Crystal & Space group & System & Theory & Result & experiment \\
\hline
SnGe2SiSe8 & P-4 & - & HSE & lattice constant a 6.023 Å; c-axis lattice parameter 9.673 Å; crystallographic density D$_{x}$ 4.371 g/cm³; average distance from each atom to its closest neighbor 2.341 Å; smallest first-neighbour distance of germanium 2.357 Å; distance from Ge to its farthest first-shell neighbor 2.379 Å & - \\
CoNi7B4 & Amm2 & +2% uniaxial strain along [001] & GGA-PBEsol & lattice constant a 6.912 Å; b 4.174 Å; c-axis lattice parameter 7.102 Å; crystallographic density D$_{x}$ 8.316 g/cm³; average distance from each atom to its closest neighbor 2.086 Å; smallest first-neighbour distance of nickel 2.101 Å & - \\
CoIrSb$_{2}$O$_{8}$ & P$\bar{1}$ & +1.5% biaxial strain in the (010) plane & r²SCAN & lattice constant a 4.624 Å; b 5.249 Å; c-axis lattice parameter 6.059 Å; crystallographic density D$_{x}$ 7.555 g/cm³; average distance from each atom to its closest neighbor 1.926 Å; distance from O to its farthest first-shell neighbor 2.121 Å & - \\
RbBrCl2 & R-3m & -1% biaxial strain in the (0001) plane & HSE & lattice constant a 6.114 Å; c-axis lattice parameter 11.75 Å; crystallographic density D$_{x}$ 3.095 g/cm³; average distance from each atom to its closest neighbor 2.659 Å; smallest first-neighbour distance of bromine 2.381 Å; distance from Br to its farthest first-shell neighbor 2.381 Å & - \\
Sn$_{2}$GeTe$_{3}$ & Immm & - & r²SCAN & lattice constant a 4.402 Å; b 6.250 Å; c-axis lattice parameter 13.25 Å; crystallographic density D$_{x}$ 6.311 g/cm³; average distance from each atom to its closest neighbor 3.075 Å & - \\
Ba$_{2}$GeSe$_{4}$ & P2$_{1}$/m & - & HSE & lattice constant a 7.143 Å; b 7.127 Å; c-axis lattice parameter 9.172 Å; crystallographic density D$_{x}$ 4.975 g/cm³; average distance from each atom to its closest neighbor 2.612 Å; β (conventional cell) 108.5 ° & a = 6.996, b = 7.094, c = 9.174 Å (diffraction structure determination, on the paper's own axes) \\
Y$_{2}$Re$_{2}$CSi$_{2}$ & C2/m & at 9 GPa & r²SCAN & lattice constant a 10.71 Å; b 3.925 Å; c-axis lattice parameter 6.787 Å; crystallographic density D$_{x}$ 9.039 g/cm³; average distance from each atom to its closest neighbor 2.254 Å; smallest first-neighbour distance of silicon 2.420 Å & - \\
Ge2Si2C & Imm2 & at 4 GPa & r²SCAN & lattice constant a 3.562 Å; b 3.591 Å; c-axis lattice parameter 25.65 Å; crystallographic density D$_{x}$ 4.321 g/cm³; average distance from each atom to its closest neighbor 2.145 Å; smallest first-neighbour distance of germanium 2.071 Å & - \\
intermetallic Cu$_{4}$Ag$_{2}$Al$_{9}$ & C2/m & -0.75% uniaxial strain along [010] & r²SCAN & lattice constant a 4.730 Å; b 13.28 Å; c-axis lattice parameter 7.014 Å; crystallographic density D$_{x}$ 5.385 g/cm³; average distance from each atom to its closest neighbor 2.603 Å; smallest first-neighbour distance of copper 2.578 Å & - \\
SiGe$_{3}$N$_{4}$O$_{2}$ & P1 & +4.5% biaxial strain in the (001) plane & HSE & lattice constant a 5.280 Å; b 5.669 Å; c-axis lattice parameter 5.331 Å; crystallographic density D$_{x}$ 3.925 g/cm³; average distance from each atom to its closest neighbor 1.742 Å; smallest first-neighbour distance of nitrogen 1.746 Å & - \\
In3GaTe4 & - & sheet, -0.75% uniaxial strain along a shortest lattice vector & r²SCAN & lattice constant a 4.238 Å; b 7.419 Å; average distance from each atom to its closest neighbor 2.734 Å; thickness between the outermost atoms 5.543 Å; smallest first-neighbour distance of gallium 2.636 Å; distance from Ga to its farthest first-shell neighbor 2.715 Å & - \\
Li2PbSnS2Se2 & P2 & +1.5% biaxial strain in the (001) plane & HSE & lattice constant a 6.914 Å; b 6.974 Å; c-axis lattice parameter 8.127 Å; crystallographic density D$_{x}$ 4.762 g/cm³; average distance from each atom to its closest neighbor 2.518 Å; smallest first-neighbour distance of sulfur 2.392 Å & - \\
MoW$_{3}$S$_{8}$ (molybdenum tungsten sulfide) & Imm2 & -1% uniaxial strain along [100] & r2SCAN+D3(BJ) & lattice constant a 3.138 Å; b 24.78 Å; c-axis lattice parameter 5.502 Å; crystallographic density D$_{x}$ 7.017 g/cm³; average distance from each atom to its closest neighbor 2.398 Å; smallest first-neighbour distance of tungsten 2.398 Å & - \\
MgCN$_{2}$ (magnesium cyanamide) & R$\bar{3}$m & - & HSE & lattice constant a 3.275 Å; c-axis lattice parameter 14.09 Å; crystallographic density D$_{x}$ 2.448 g/cm³; average distance from each atom to its closest neighbor 1.465 Å; smallest first-neighbour distance of nitrogen 1.219 Å; distance from N to its farthest first-shell neighbor 1.219 Å & a = 3.273, c = 14.128 Å (powder X-ray diffraction) \\
MgZnGa$_{2}$Al$_{2}$O$_{8}$ & Imm2 & -1.5% biaxial strain in the (001) plane & HSE & lattice constant a 5.681 Å; b 5.759 Å; c-axis lattice parameter 8.375 Å; crystallographic density D$_{x}$ 4.983 g/cm³; average distance from each atom to its closest neighbor 1.928 Å; smallest first-neighbour distance of magnesium 1.943 Å & - \\
C$_{5}$H$_{5}$NTe$_{3}$ & P$\bar{1}$ & +1.2% biaxial strain in the (001) plane & r2SCAN+D3(BJ) & lattice constant a 4.519 Å; b 7.294 Å; c-axis lattice parameter 13.47 Å; crystallographic density D$_{x}$ 3.633 g/cm³; average distance from each atom to its closest neighbor 1.396 Å; smallest first-neighbour distance of carbon 1.086 Å & - \\